{"formula": "Ti₂Cr", "sg": "Cmcm", "case": "at 2 GPa", "xc": "r²SCAN", "density of states within about 0.2 eV of the Fermi level [states/eV per atom]": 1.293}
{"formula": "Au₃AgCu₂", "sg": "P4/mmm", "xc": "SG4", "density of states within about 0.2 eV of the Fermi level [states/eV per atom]": 0.302}
{"formula": "Na₃LiCl₃Br", "sg": "P4/mmm", "xc": "MACE-MPA-0+D3(BJ) (machine-learned potential)", "energy of formation [eV per atom]": -1.96}
{"formula": "Sc₅Co₄Ni", "sg": "P4/mmm", "xc": "vdW-DF-cx", "remark": "doubtful: it includes the strain energy of another functional's geometry", "energy of formation [eV per atom]": -0.42}
{"formula": "Cd₃BiI₃", "sg": "Pm", "xc": "PET-OMat-S (machine-learned potential)", "shear modulus (Hill average) [GPa]": 4.48, "Young's modulus (Hill average) [GPa]": 11.57, "Poisson's ratio (Hill average)": 0.291, "longitudinal speed of sound in a polycrystal [km/s]": 1.774, "transverse speed of sound in a polycrystal [km/s]": 0.963, "elastic Debye temperature [K]": 89.59}
{"formula": "CdHgZn5O7", "sg": "R3m", "xc": "GGA-PBEsol", "volume [Å³ per atom]": 13.0}
{"formula": "Mg₂V₂Zr", "sg": "I4/mmm", "xc": "r²SCAN", "remark": "not the ground state; doubtful", "volume [Å³ per atom]": 18.2}
{"formula": "ordered Cs₀.₅Rb₀.₅Te", "sg": "Pmc2₁", "xc": "LDA (VWN)", "remark": "doubtful: it includes the strain energy of another functional's geometry", "energy of mixing from CsTe and RbTe in the Pbam structure [meV/atom]": 8.639}
{"formula": "Pd₅Pt", "sg": "P4/mmm", "xc": "HSE", "remark": "doubtful: it relaxed to a cell whose proportions differ from the given one's by over 8%", "energy of formation [eV per atom]": -0.01}
{"formula": "NiAs-type PtSn", "sg": "P63/mmc", "case": "+0.75% biaxial strain in the (0001) plane", "xc": "r²SCAN", "remark": "without LO-TO splitting", "top optical phonon [cm⁻¹]": 189}
{"formula": "Ag₂ZnSiSe₂S₂", "sg": "Pc", "xc": "PET-OMat-S+D3(BJ) (machine-learned potential)", "transverse speed of sound in a polycrystal [km/s]": 1.877, "elastic Debye temperature [K]": 224.7}
{"formula": "TlAuI₂", "sg": "C2/m", "xc": "SCAN+rVV10", "mean electron mass [electron masses]": 0.42}
{"formula": "CoSn2", "sg": "I4/mcm", "case": "+1.5% uniaxial strain along [110]", "xc": "SG4", "volume [Å³ per atom]": 17.8, "experiment": "unstrained CoSn2 (I4/mcm): volume = 18.42 Å³/atom (diffraction)"}
{"formula": "VTi₃Si₂Ge₂", "sg": "Pm", "xc": "HSE", "calculated band gap [eV]": 0.00}
{"formula": "BaSrCa₂Sn₂", "sg": "Pmn2₁", "xc": "DFT-LDA", "remark": "doubtful: the gap is so narrow that the bands may be inverted", "hole mass (harmonic mean over directions) [m_e]": 0.353}
{"formula": "HgTe", "sg": "F4̄3m", "case": "biaxial ε∥ = +1%, (110) plane", "xc": "r²SCAN", "volume [Å³ per atom]": 35.9, "experiment": "unstrained HgTe (F-43m): volume = 33.50 Å³/atom (diffraction)"}